Computed values

compound & symmetry & case & functional & remark & result & measured \\
\hline
ordered AlSe$_{0.25}$S$_{0.75}$ & P-3m1 & P-3m1-ordered, unlike-pair fraction 0% & PBE+D3(BJ) & - & density 2.646 g cm⁻³; average nearest-neighbor distance ⟨d$_{NN}$⟩ 2.346 Å; lattice constant a 3.592 Å; length of lattice vector c 31.80 Å & - \\
ZrGe3O8 & C222 & -3% biaxial strain in the (100) plane & HSE06@PBE & - & computed band gap 4.44 eV & - \\
BeKSb & P6$_3$/mmc & - & PBEsol & - & density 3.470 g cm⁻³; average nearest-neighbor distance ⟨d$_{NN}$⟩ 2.815 Å; lattice constant a 4.193 Å; length of lattice vector c 10.68 Å; mean bond length between the K site and its 14 nearest neighbours 3.688 Å & - \\
ordered Zr$_{0.5}$Ti$_{0.5}$O$_2$ & I-4m2 & +4.5% (001) biaxial strain & PBE & - & strain energy 39.16 meV atom⁻¹; direction-averaged in-plane stress σ$_{ip}$ (positive for tension) 10.63 GPa & - \\
PbSTe & - & sheet, on the lattice of SnSTe & r2SCAN & doubtful & electron work function 5.33 eV & - \\
R8 germanium & - & - & PBEsol & without LO-TO splitting & maximum zone-center phonon frequency (no LO-TO splitting) 270 cm-1 & Ge (diamond, Fd-3m): highest zone-centre phonon = 300.7 cm⁻¹ (single crystal, 298 K, Raman scattering) \\
SbAlPAs & P3m1 & - & PET-OMAD-S (machine-learned potential) & - & ΔE$_f$ 0.02 eV per atom & - \\
WCu & P4/mmm & -3% biaxial strain in the (001) plane & PET-OMAD-S (machine-learned potential) & - & strain energy 27.86 meV atom⁻¹; direction-averaged in-plane stress σ$_{ip}$ (positive for tension) -11.61 GPa & - \\
Ti$_4$MnMgO$_8$ & F-43m & - & PBEsol & - & density of states N(E) averaged over approximately E$_F$ ± 0.4 eV 0.502 states/eV per atom; spin polarisation of the electronic states near the Fermi level -16.02 %; maximum local spin moment 3.963 μB & - \\
ordered Ge$_{0.125}$Si$_{0.875}$ & R3m & -3% (0001) biaxial strain & LDA & - & strain perpendicular to the (0001) plane 1.432 % & - \\
VS$_2$ (vanadium(IV) sulfide) & - & 2D sheet & r2SCAN & without LO-TO splitting & maximum zone-center phonon frequency (no LO-TO splitting) 443 cm-1 & - \\
K2TaNbO6 & P4/mmm & -1% biaxial strain in the (001) plane & PET-OMat-S (machine-learned potential) & - & strain energy 3.664 meV atom⁻¹; direction-averaged in-plane stress σ$_{ip}$ (positive for tension) -4.560 GPa & - \\
SnNi$_4$Lu & F-43m & -1% (001) biaxial strain & PBEsol & - & atomic volume 13.5 Å³ per atom & unstrained SnNi4Lu (F-43m): volume = 14.18 Å³/atom (diffraction) \\
D019 yttrium trialuminide & - & -2.4% (0001) biaxial strain & PBEsol & - & density of states N(E) averaged over approximately E$_F$ ± 0.2 eV 0.444 states/eV per atom; direction-averaged in-plane stress σ$_{ip}$ (positive for tension) -3.290 GPa & - \\
TiNbO$_4$ & Cmmm & - & PBE & without LO-TO splitting & maximum zone-center phonon frequency (no LO-TO splitting) 630 cm-1 & - \\
K$_2$GeF$_6$ (potassium germanium fluoride) & P-3m1 & +1.5% axial strain in the [0001] direction & PBEsol & - & m$_e$* 0.67 m_0 & - \\